Calculated properties

- the gas-phase dissociation V(OH)4 → V(OH)3 + OH: B2GP-PLYP-D3(BJ)//ωB97X-D3(BJ) (remark: not checked against measurements) bond dissociation energy (BDE) at 0 K 4.00 eV
- Si-I, H_i–Al_Si center, energetically preferred configuration in each charge state: HSE06 formation energy relative to the unstrained crystal at -1.5% hydrostatic volume strain, defect charge 0 111 meV, formation energy relative to the unstrained crystal at +1.5% hydrostatic volume strain, defect charge 0 -112 meV, formation energy shift for q = 0 under -2% in-plane biaxial strain on (001), energetically preferred orientation 157 meV, E_form(ε = -1%) − E_form(ε = 0), uniaxial σ ∥ [110], q = 0, lowest-energy orientation 32 meV, E_form(ε = +1%) − E_form(ε = 0), uniaxial σ ∥ [110], q = 0, lowest-energy orientation -56 meV
- free-standing monolayer 1H-MoS2 with two S vacancies, one in each face and as close as they can be, at 4% biaxial tension, 79 atoms per periodic cell of the layer: r2SCAN+rVV10 absolute HOMO level on the vacuum scale -5.85 eV, vacuum-referenced LUMO energy -5.18 eV
- InGaZnO4 (P2/m), Li on Zn's site, with its cations ordered, in its lowest form at each charge: HSEsol (remark: not checked against measurements) relaxation volume in charge state -1 with the Fermi level at the valence band maximum -3.3 Å³, relaxation volume (charge state -1, electron reservoir at the CBM) -7.0 Å³, strain derivative of the defect formation energy, dE_f/dε, for biaxial tension in the (001) plane, q = -1, EF at the VBM -53 meV/%, first derivative of the defect formation energy with respect to tensile strain, [100] uniaxial stress, q = -1, Fermi level pinned at the top of the valence band -10 meV/%
- L21 AlNi2Ta: r²SCAN (remark: the lattice has imaginary phonons at 295 K in one or more functionals) a 5.9359 angstrom [experimental value: a = 5.96 Å]
- monoclinic (P21/c) ZrO2 with Ga on 12.5% of the cation sites and compensating vacancies on 3.12% of the O sites, stress-free, one quasi-random Zr28Ga4O62 cell: PBEsol (remark: not checked against measurements; the polar phase is strongly distorted) energy relative to the polar orthorhombic Pca2_1 phase -22.7 meV per formula unit
- a-HfO2 with a surface OH coverage of 6.7 per nm², reaction [C6H6N]* + Hf(MeCp)2Me2 → Me* + [C6H6N]Hf(MeCp)2Me (Hf(MeCp)2Me2 = dimethylbis(methylcyclopentadienyl)hafnium) at a full inhibitor layer of aniline (bound by aniline + OH* → C6H6N* + H2O; 4.2 per nm²), less one molecule per cell,, A = 1.19 nm² per cell: ωB97M-V//r2SCAN+rVV10 (remark: not checked against measurements; from a constrained structure, not a true saddle; one patch of a glass that a learned potential made) TS energy relative to separated reactants 0.66 eV, activation barrier from the adsorbed state 1.64 eV
- 4H-polytype SiC(000-1) otherwise covered by H, reaction NH3(g) → NH2* + H* (dissociative adsorption) at two neighbouring top atoms (bare C and bare C), A = 0.98 nm² per surface cell: HSE06-D3(BJ)//r2SCAN+rVV10 (remark: r2SCAN+rVV10 missed its lab check on barriers; a spin crossing wasn't calculated) activation energy from the adsorbed state 0.05 eV, transition state energy with respect to the isolated reactants -1.16 eV, activation energy of the reverse reaction 1.96 eV
- 6-fold site of α-AlF3(01-12), ligand transfer F* + BCl3 → Cl* + BFCl2, which hands Cl to a top Al atom (originally bonded to 6 F; already with 1 Cl in place of as many F), surface area of 1.92 nm² per cell: HSE06-D3(BJ)//r2SCAN+rVV10 (remark: not checked against measurements; the ligand ends on another atom) energy change of reaction, separated reactants to products after desorption -0.29 eV
- trigonal O2Si (P3_121, trigonal), α-quartz type, uniaxial deformation normal to (11-20), no lateral cell relaxation: PBEsol (remark: past the peak, where the crystal may have given way) σ_true at 31.5% tensile strain 36.1 GPa
- rutile O2Ti, Ag_Ti, total magnetization (μB): 0 for q = +1, 1 for q = 0: r²SCAN (remark: the same atoms are lower as another defect; depends on the cell's size; this method missed its lab check) transition level ε(0/+) measured from the VBM 0.24 eV, donor ionization energy (0/+) 1.97 eV
- freestanding (100)-oriented tetragonal ZrO2 (P42/nmc) thin film with a thickness of 16 cation layers, clean slab, indexed to a 3.6 × 3.6 × 5.2 Å bulk cell: r2SCAN+rVV10 (remark: not checked against measurements) surface energy γ (mean of both faces) 1.7 J/m^2, excess energy over the monoclinic bulk crystal (space group P21/c) 301.9 meV per cation, energy of the parent bulk crystal relative to the bulk monoclinic (P21/c) phase 60.9 meV per cation, absolute vacuum-level difference between the two surfaces 0.00 eV